DFT results

compound, space group, case, method, remark, result, lab value
antiferrodistortive SrTiO3, -, -, DFT (PBE), -, V/N 12.2 Å³/atom, volume = 11.84 Å³/atom (diffraction)
Ca3Hf3Sn2C2, "P-4m2, No. 115", -, PET-OMAD-S (machine-learned potential), -, stiffness matrix element C44 53.29 GPa; Poisson's ratio (Voigt–Reuss–Hill average) 0.215, -
SiC3, "P-4m2, No. 115", -, MEAM (force field), -, compression modulus 179 GPa, -
ordered SnSe0.5S1.5, "P-3m1, No. 164", "2D form, 3 ML", r2SCAN+D3(BJ), -, ionization potential 6.77 eV, -
Zr3Si3N8, "R3, No. 146", "neutral interstitial oxygen (O(i)), 28-atom supercell, referenced to the pure elements", SevenNet-l3i5 (machine-learned potential), -, defect formation energy -0.74 eV, -
ordered HfS0.5SeTe0.5, "P3m1, No. 156", "neutral sulfur antisite on the tellurium site (S(Te)), 24 atoms per supercell", r2SCAN+D3(BJ), "doubtful: the average over energy may be far from the value at the Fermi level itself, and can even change the other way", density of states N(E) averaged over approximately EF ± 0.4 eV 0.259 states/eV per atom, -
HfZr2MoB8, "Pmmm, No. 47", "neutral molybdenum antisite on the zirconium site (Mo(Zr)) (site 1 of 2), 24-atom supercell, referenced to the pure elements", TPSS, doubtful: it includes the strain energy of another functional's geometry, defect formation energy 2.22 eV, -
ordered Ga0.5Al0.5N, "Pmn21, No. 31", "(100) surface plane, 7.9 Å thin film", DFT (PBE), -, computed direct band gap 2.105 eV, -